With DFT (PBE), we obtain for silicon incorporated on the aluminum sublattice (Si_Al) in hexagonal hafnium aluminum nitride Hf₄AlN₃ (space group #194) (dopant: Si, 16.7%) a length of lattice vector a of 3.205 Å, a cell length c of 24.68 Å, an average distance from the impurity site to the 12 nearest atoms of 3.039 Å and a volumetric strain based on volume per atom of -0.584 %. With PBE+D3(BJ), we obtain for rhombohedral TaSeTe (space group #160) a length of lattice vector a of 3.523 Å, a cell length c of 19.53 Å, a mass per unit volume of 9.193 g/cc, a mean nearest-neighbor separation of 2.658 Å and an avg. interlayer spacing of 6.511 Å. With DFT (PBEsol), we obtain for orthorhombic Ca₃GeO (space group #74) a length of lattice vector a of 6.600 Å, a b-axis length of 9.334 Å, a cell length c of 6.624 Å, a mass per unit volume of 3.400 g/cc, a mean nearest-neighbor separation of 2.489 Å and an average distance between Ge and its 12 nearest neighbours of 3.307 Å. Measurements on it find a = 6.676, b = 9.441, c = 6.676 Å (single crystal, 100 K, single-crystal XRD, on the paper's own axes). Calculations on magnesium incorporated on the silicon sublattice (Mg_Si) (site 1 of 15) in trigonal ordered Ge₀.₀₆₂₅Si₀.₉₃₇₅ (space group #156) (1/45 substitution) with DFT (PBEsol) yield a length of lattice vector a of 3.845 Å, a cell length c of 25.60 Å, an average distance from the impurity site to the 4 nearest atoms of 2.566 Å and a volumetric strain based on volume per atom of 1.068 %. Calculations on TiNbRuAl2 (space group I4mm) with r2SCAN meta-GGA yield a length of lattice vector a of 3.089 Å, a cell length c of 16.21 Å, a mass per unit volume of 6.354 g/cc, a mean nearest-neighbor separation of 2.654 Å and a separation of the closest pair of atoms of 2.566 Å. With r2SCAN meta-GGA, we obtain for antimony incorporated on the tellurium sublattice (Sb_Te) (site 1 of 2) in monoclinic Mg₂Cd₂SeTe₃ (space group #5) (dopant: Sb, 16.7%) a length of lattice vector a of 14.66 Å, a b-axis length of 6.260 Å, a cell length c of 6.282 Å, an average distance from the impurity site to the 4 nearest atoms of 2.798 Å and a volumetric strain based on volume per atom of -0.185 %. With r2SCAN meta-GGA, we obtain for zinc-blende CuO a length of lattice vector a of 4.470 Å. Calculations on L21 CrFe₂Al with DFT (PBEsol) yield a length of lattice vector a of 5.597 Å, a mass per unit volume of 7.224 g/cc, a mean nearest-neighbor separation of 2.424 Å and a separation of the closest pair of atoms of 2.424 Å. Experimentally, it has a = 5.805 Å (L2_1).